formula  space group  experiment  theory  volume [Å3/atom]
monoclinic BaCClNS  P2$_1$/m  volume 23.32 Å³/atom (diffraction)  PET-OMat-S (machine-learned potential)  24.4
SnPtS4  P2/m  -  MACE-MPA-0+D3(BJ) (machine-learned potential)  20.5
MnCoPdNi  Pmm2  -  MACE-MPA-0 (machine-learned potential)  12.9
orthorhombic GdScSi$_2$  Amm2  -  PET-OMat-S (machine-learned potential)  20.4